DFT results

- ordered Si0.5Ge0.25Sn0.25 in Pmm2, biaxial ε∥ = +1%, (001) plane: PBE cell volume per atom 25.2 Å³ per atom
- NaGdO2 in I4_1/amd: PET-OMat-S (machine-learned potential) cell volume per atom 14.5 Å³ per atom; vs experimental value: volume = 14.28 Å³/atom (diffraction)
- PtCoO2 in R-3m, +1% uniaxial deformation along [0001]: PBEsol cell volume per atom 10.1 Å³ per atom
- ordered Sc0.75In0.25N in Pm-3m: PBE cell volume per atom 12.0 Å³ per atom
- TiYO3 in P3m1, at 20 GPa: PET-OMat-S (machine-learned potential) cell volume per atom 10.8 Å³ per atom; vs experimental value: TiYO3 (Pnma) at ambient pressure: volume = 11.47 Å³/atom (127 K, diffraction)
- HfZrS2Se2 in Pm, +2.4% uniaxial strain along [010]: PBE+D3(BJ) cell volume per atom 23.3 Å³ per atom
- CaF2 in Fm-3m, +1% biaxial strain in the (111) plane: LDA cell volume per atom 12.7 Å³ per atom; vs experimental value: unstrained CaF2 (Fm-3m): volume = 13.50 Å³/atom (100 K, diffraction)
- CuAu-I-type GaAs0.5Sb0.5: PBEsol cell volume per atom 25.6 Å³ per atom
- CdHg5Te6 in C2: PET-OMat-S (machine-learned potential) cell volume per atom 33.6 Å³ per atom
- Pb2ZrSnO6 in R3m, -1.5% uniaxial deformation along [0001]: CHGNet 0.3.0+D3(BJ) (machine-learned potential) cell volume per atom 14.4 Å³ per atom
- Hf9V4As in P6_3/mmc: PBE cell volume per atom 19.5 Å³ per atom
- zincblende MgS: PBE+D3 cell volume per atom 23.0 Å³ per atom; vs experimental value: MgS (Fm-3m): volume = 17.61 Å³/atom (diffraction)
- rhombohedral KNbO3 in R3m: PBE cell volume per atom 13.4 Å³ per atom; vs experimental value: KNbO3 (P4mm): volume = 12.98 Å³/atom (diffraction)
- In2Ga2PAs3 in Cm: SevenNet-0 (machine-learned potential) cell volume per atom 25.9 Å³ per atom
- TiMoS2Se2 in P3m1: GFN1-xTB (tight binding) (remark: doubtful: it relaxed to a cell whose proportions differ from the given one's by over 8%) cell volume per atom 18.6 Å³ per atom
- PtAs2 in Pa-3: MACE-MPA-0 (machine-learned potential) cell volume per atom 18.4 Å³ per atom; vs experimental value: volume = 17.70 Å³/atom (diffraction)